{"formula": "tetragonal SrIBr", "sg": "No. 129", "case": "at 1 GPa", "xc": "GGA-PBE", "volume [Å³/atom]": 37.7}
{"formula": "rhombohedral RuCo3Si8", "sg": "No. 166", "case": "+1.2% biaxial strain in the (0001) plane", "xc": "r²SCAN", "volume [Å³/atom]": 13.3}
{"formula": "orthorhombic ordered Zn0.5Mg0.5BrI", "sg": "No. 25", "xc": "DFT-LDA", "volume [Å³/atom]": 31.8}
{"formula": "tetragonal ordered In0.5Ga0.25Al0.25N", "sg": "No. 82", "xc": "GGA-PBE", "volume [Å³/atom]": 13.4}
{"formula": "tetragonal Sr2ZrSnO6", "sg": "No. 99", "xc": "SevenNet-0 (machine-learned potential)", "volume [Å³/atom]": 14.4}
{"formula": "Fe4N", "sg": "Pm-3m", "lab value": "Fe4N (P-43m): volume = 10.89 Å³/atom (diffraction)", "xc": "DFT-LDA", "volume [Å³/atom]": 9.7}
{"formula": "MoIrGe2", "sg": "P21", "xc": "MACE-MPA-0 (machine-learned potential)", "volume [Å³/atom]": 15.1}
{"formula": "cubic ZnTe", "lab value": "volume = 28.08 Å³/atom (diffraction)", "xc": "RPBE+U+SOC", "volume [Å³/atom]": 30.3}
{"formula": "monoclinic Fe2GeS2Se", "sg": "No. 7", "case": "-1.6% uniaxial strain along [001]", "xc": "GGA-PBEsol", "volume [Å³/atom]": 13.9}
{"formula": "orthorhombic ordered Hf2.5Zr2.5Pt3", "sg": "No. 38", "case": "+1% biaxial strain in the (001) plane", "xc": "PET-MAD-S 1.6 (machine-learned potential)", "volume [Å³/atom]": 19.7}
{"formula": "orthorhombic TlFeVF6", "sg": "No. 74", "xc": "PBE+U", "volume [Å³/atom]": 16.6}
{"formula": "cubic Li2HgSn", "sg": "No. 216", "xc": "PW91", "volume [Å³/atom]": 20.1}
{"formula": "monoclinic NbTi3O8", "sg": "No. 12", "xc": "PET-OMat-S (machine-learned potential)", "volume [Å³/atom]": 11.1}
{"formula": "In4GaAlAs6", "sg": "P3m1", "xc": "GFN1-xTB (tight binding)", "volume [Å³/atom]": 25.8}
{"formula": "coesite (SiO2)", "lab value": "volume = 11.39 Å³/atom (diffraction)", "xc": "rigid-ion Morse (force field)", "volume [Å³/atom]": 11.5}
{"formula": "CsCl-type TaMo", "case": "+0.5% biaxial strain in the (111) plane", "xc": "GGA-PBE", "volume [Å³/atom]": 16.9}